{"formula": "FeB-type YPt", "xc": "GGA-PBE", "remark": "doubtful: it includes the strain energy of another functional's geometry", "ΔEf [eV/atom]": -1.2, "measured": "formation enthalpy = -208 kJ/mol (powder, direct synthesis calorimetry at 1473 K)"}
{"formula": "Ti3VC2N2", "sg": "R3m, no. 160", "xc": "PET-OMAD-S (machine-learned potential)", "ΔEf [eV/atom]": -1.3}
{"formula": "BaSn3O4", "sg": "Cm, no. 8", "xc": "r2SCAN+rVV10", "remark": "doubtful: it includes the strain energy of another functional's geometry", "ΔEf [eV/atom]": -1.7}
{"formula": "anatase TiO2", "xc": "GGA-PBE", "ΔEf [eV/atom]": -3.1, "measured": "formation enthalpy = -939.7 kJ/mol (anatase, 298 K)"}
{"formula": "C2GeSi5", "sg": "Cm, no. 8", "xc": "GGA-PBEsol", "ΔEf [eV/atom]": 0.4}
{"formula": "AuGaSeTe", "sg": "R3m, no. 160", "xc": "r2SCAN+D4", "remark": "doubtful: it includes the strain energy of another functional's geometry", "ΔEf [eV/atom]": -0.1}
{"formula": "STiO4", "sg": "Cmmm", "xc": "GGA-PBEsol", "ΔEf [eV/atom]": -1.7}
{"formula": "PdNiGeSi", "sg": "Pm, no. 6", "xc": "DFT-LDA", "remark": "doubtful: it includes the strain energy of another functional's geometry", "ΔEf [eV/atom]": -0.5}
{"formula": "Ge3N2P2", "sg": "Pm, no. 6", "xc": "MACE-MPA-0 (machine-learned potential)", "ΔEf [eV/atom]": 0.1}
{"formula": "TiMoN2", "sg": "P3m1, no. 156", "xc": "GGA-PBE", "ΔEf [eV/atom]": -0.9}
{"formula": "AgTe", "sg": "F-43m, no. 216", "xc": "GGA-PBE", "ΔEf [eV/atom]": 0.1}
{"formula": "Cd4S2SeTe", "sg": "R3m, no. 160", "xc": "PET-OMAD-S (machine-learned potential)", "ΔEf [eV/atom]": -0.5}
{"formula": "AlBiFe2O6", "sg": "R3, no. 146", "xc": "GGA-PBEsol", "ΔEf [eV/atom]": -1.7}
{"formula": "RuIrNiAl3", "sg": "P4mm", "xc": "MACE-MPA-0 (machine-learned potential)", "ΔEf [eV/atom]": -0.8}
{"formula": "GeSi4C", "sg": "Imm2, no. 44", "xc": "PET-MAD-S 1.6 (machine-learned potential)", "ΔEf [eV/atom]": 0.2}
{"formula": "Ta2GaAl", "sg": "Pmmm, no. 47", "xc": "DFT-LDA", "remark": "doubtful: it includes the strain energy of another functional's geometry", "ΔEf [eV/atom]": -0.2}
{"formula": "GaAl2N3", "sg": "P3m1, no. 156", "xc": "PET-MAD-S 1.6 (machine-learned potential)", "ΔEf [eV/atom]": -1.3}
{"formula": "YLuScAlO6", "sg": "R3, no. 146", "xc": "GGA-PBEsol", "ΔEf [eV/atom]": -3.4}
{"formula": "Pb4Sn3Se7", "sg": "R-3m, no. 166", "case": "R-3m chemical order, 43% hetero-pairs", "xc": "r2SCAN meta-GGA", "remark": "doubtful: it includes the strain energy of another functional's geometry", "ΔEf [eV/atom]": -0.6}
{"formula": "Zr3Nb3C4", "sg": "P3m1", "xc": "optB88-vdW", "remark": "doubtful: it includes the strain energy of another functional's geometry", "ΔEf [eV/atom]": -0.6}
{"formula": "ZrN", "sg": "P63/mmc", "xc": "GGA-PBEsol", "ΔEf [eV/atom]": -1.9, "measured": "ZrN (Fm-3m): formation enthalpy = -365.3 kJ/mol (298 K, NIST-JANAF thermochemical tables)"}
{"formula": "Ge3Si7", "sg": "I-4m2, no. 119", "xc": "PET-OMat-S (machine-learned potential)", "ΔEf [eV/atom]": 0.0}
{"formula": "TaPbS2", "sg": "P63/mmc", "xc": "revTPSS", "remark": "doubtful: it includes the strain energy of another functional's geometry", "ΔEf [eV/atom]": -0.9}
{"formula": "Ge2BC2", "sg": "I4/mmm, no. 139", "xc": "PET-MAD-S 1.6 (machine-learned potential)", "ΔEf [eV/atom]": 1.0}